Computed values

CoPdY₄ (No. 15)
functional: MACE-MPA-0 (machine-learned potential)
formation energy from the elements: -0.4 eV per atom

KO₆RuTe (No. 149), (112̄0) face, 10.4 Å film
functional: PBEsol
remark: not the ground state; doubtful: the run may have ended in a false, metastable or unconverged electronic or spin state
density of states within about 0.2 eV of the Fermi energy: 0.802 states/eV per atom

ordered InTe₀.₅Se₀.₃₇₅S₀.₁₂₅ (No. 156)
functional: RS-DDH
calculated widest gap in the density of states around EF: 0.747 eV
calculated energy gap between occupied and unoccupied states: 0.747 eV

NbS₈SnW₂ (No. 156), neutral S-site vacancy (site 1 of 8), 36-atom cell, from the pure elements
functional: MACE-MPA-0 (machine-learned potential)
remark: doubtful: it includes the strain energy of another functional's geometry
E_f: 3.1 eV

Ag₄Al₇Ca₃ (No. 2), neutral Al-site vacancy (10-fold site), 28-atom cell
functional: PBEsol
density of states within about 0.4 eV of the Fermi energy: 0.428 states/eV per atom

high-temperature hexagonal barium monoaluminate, Pb dopant on an Al site, 8.33% Pb
functional: DD-r²SCANH
calculated energy gap between occupied and unoccupied states: 3.410 eV
cell spin magnetic moment: 1 μ_B
highest spin moment of any atom: 0.204 μ_B

Cu₃Ni (No. 166), (112̄0) face, 5.0 Å film
functional: r2SCAN
magnetic moment: 0.1 μ_B/atom

MoTe₈TiW₂ (No. 156), neutral Te-site vacancy (site 2 of 8), 36-atom cell
functional: HSE06
density of states within about 0.4 eV of the Fermi energy: 0.215 states/eV per atom

tungsten mononitride (No. 186)
functional: AM05
density of states within about 0.4 eV of the Fermi energy: 0.384 states/eV per atom

Ba₄Ga₂O (No. 11), neutral Ga-site vacancy (7-fold site), 28-atom cell, from the pure elements
functional: PBEsol
E_f: 1.2 eV

MnP-type nickel monosilicide
functional: HSE06
calculated band gap: 0.0 eV
lab value: band gap = 0 eV (a metal, no gap)

CHf₂ (No. 227), (0 0 1) face, 13.8 Å film
functional: r²SCAN+SOC
calculated band gap: 0.0 eV